Benchmark for BaAg2Sn2 (I4/mmm)

### Lattice constant a
| source | value | notes |
|---|---|---|
| DFT-r2SCAN | 4.844 Å | calculated |
| DFT-PBEsol | 4.783 Å | calculated |
| expt. | 4.81 Å | single crystal, single-crystal X-ray diffraction |

### Lattice constant c
| source | value | notes |
|---|---|---|
| DFT-r2SCAN | 11.52 Å | calculated |
| DFT-PBEsol | 11.37 Å | calculated |
| expt. | 11.35 Å | ThCr2Si2 type, X-ray diffraction |

### Density
| source | value | notes |
|---|---|---|
| r2SCAN+rVV10 | 7.4 g/cm³ | calculated |
| DFT-r2SCAN | 7.25 g/cm³ | calculated |
| DFT-PBE | 7.09 g/cm³ | calculated |
| DFT-PBEsol | 7.541 g/cm³ | calculated |
| expt. | 7.47 g/cm³ | ThCr2Si2 type, X-ray density, X-ray diffraction |